Computed values

1. ordered Hf0.5Zr0.5SeTe (P-3m1, No. 164), -1.5% biaxial strain parallel to (0001): r2SCAN+D3(BJ) lattice strain Δd/d0 of the (0001) planes 0.701 %
2. Sc2LuAlO6 (R3): RPBE electron effective mass m* 3.95 mₑ
3. SnPt2S3Se3 (P3m1, No. 156): r2SCAN+D3(BJ) mh* (harmonic average over directions) 1.178 mₑ
4. Al3PAs2 (P3m1, No. 156), under 2 GPa: r2SCAN+D3(BJ) theoretical direct gap Eg,dir 2.891 eV
5. CdVO3 (Cmcm): r2SCAN+rVV10 magnetic moment per atom 0.20 μB/atom [measured: CdVO3 (Pnma): net moment = 0.2 μB/atom (roughly, at 2 K, by SQUID magnetometry, on a polycrystal)]
6. C15 ZrFe2 (Fd-3m, No. 227), uniaxial [110] strain of -2.25%: MACE-MPA-0 (machine-learned potential) cell volume per atom 14.6 A^3/atom [measured: unstrained ZrFe2 (Fd-3m): volume = 14.83 Å³/atom (diffraction)]
7. CdSc2S4 (I-4): SCAN heat of formation -1.56 eV atom⁻¹
8. MnIr3 (Cmcm, No. 63): SCAN cell volume per atom 13.3 A^3/atom
9. Fe2Ni5 (R-3m), +0.75% biaxial strain in the (11-20) plane: DFT-r2SCAN theoretical band gap 0.00 eV
10. MoPt5 (Cm, No. 8), +1% biaxial strain parallel to (001): DFT (LDA) maximum first-shell bond length around molybdenum 2.877 Å, lattice strain Δd/d0 of the (001) planes -1.157 %
11. Ni2RuCuAl2 (P-4m2, No. 115): DFT-PBE cell volume per atom 15.3 A^3/atom
12. Ag2NiSn (F-43m, No. 216): DFT-r2SCAN DOS near EF (about ±0.2 eV) 0.405 states/eV per atom, avg. Fermi velocity vF 8.340 10⁵ m/s
13. ordered GaSe0.25S0.75 (P3m1, No. 156), -0.8% biaxial strain parallel to (0001): PBE+D3(BJ) E_strained − E_unstrained 1.330 meV/atom, average in-plane stress (tensile positive) -1.051 GPa
14. SnMoSe4 (P-6m2): optB88-vdW DOS near EF (about ±0.2 eV) 0.322 states/eV per atom
15. GeSSe, 2D slab, biaxial strain ε∥ = -2%: MACE-MPA-0 (machine-learned potential) (remark: without LO-TO splitting) highest-frequency Γ mode without LO–TO splitting 318 cm-1
16. Pb8SeTe7 (C2/m): DFT-PBE unit cell dimension a 30.25 Å, unit-cell edge length b 4.614 Å, c-axis length 7.992 Å, ρ 7.861 g/cc, average nearest-neighbor distance ⟨dNN⟩ 3.234 Å, interaxial angle β in the conventional cell 95.03 °